DFT results

monoclinic AlAsGa5P5 (Cm, no. 8), +0.5% isotropic strain within the (001) plane by vdW-DF2 → calculated bandgap energy 0.82 eV
rhombohedral ordered AlTe0.5Se0.5 (R3m, no. 160) by LDA+SOC → calculated bandgap energy 0.63 eV
CdI2-type Se2Sn, -3% [1-100] uniaxial strain by revPBE+D3(BJ) (remark: doubtful: the gap is so narrow that the bands may be crossed or inverted) → calculated bandgap energy 0.02 eV; vs expt.: unstrained Se2Sn (CdI2 type (C6), P-3m1): band gap = 1.0 eV (indirect)
TiTaAl6 (Cmmm), -1.5% biaxial strain in the (010) plane by GGA-PBE → calculated bandgap energy 0.00 eV
Li2TaNbO6 (R-3), -0.5% uniaxial strain along [11-20] by HSE06@PBE → calculated bandgap energy 4.82 eV
cubic perovskite O3SrTi, -0.75% isotropic strain within the (111) plane by GW (G₀W₀@PBE) → calculated bandgap energy 3.31 eV; vs expt.: unstrained O3SrTi (Pm-3m): band gap = 3.2 eV (powder, photoelectrochemical photocurrent spectrum)
monoclinic ordered W0.5Mo0.5Ge0.5Si1.5 (Pm, no. 6), +1% isotropic strain within the (001) plane by optB88-vdW → calculated bandgap energy 0.00 eV
orthorhombic CaHf2O6Sn (Amm2, no. 38) by HSE06@PBE → calculated bandgap energy 3.95 eV
monoclinic HfO4Sn (P2/c, no. 13), -3.6% (010) biaxial strain, out-of-plane dimension fixed by HSE06@PBE → calculated bandgap energy 5.55 eV
monoclinic ordered W0.5Mo0.5O2 (Cm, no. 8), at p = 4 GPa by GW (G₀W₀@PBE) → calculated bandgap energy 1.46 eV
Cu3Se2 (Cmm2), -3.6% biaxial strain in the (001) plane by revPBE → calculated bandgap energy 0.00 eV
Tl2ZnI4 (P21) by HSE06@PBE → calculated bandgap energy 3.70 eV
cubic O6SnSr2Ti (Fm-3m, no. 225) by GGA-PBE → calculated bandgap energy 3.05 eV
monoclinic ordered GeS0.5Se0.5 (P2_1/m, no. 11), -1.5% [010] uniaxial strain by GLLB-SC → calculated bandgap energy 1.58 eV; vs expt.: unstrained GeS0.5Se0.5 (alloy, Pnma): band gap = 1.38 eV (polarised absorption and photoreflectance)
Al4TeSe2S (P3m1), -1.5% biaxial strain in the (0001) plane by PBE0 → calculated bandgap energy 1.72 eV
monoclinic ordered Hf0.25Zr0.75O2 (Pm, no. 6) by HSE06@PBE → calculated bandgap energy 6.21 eV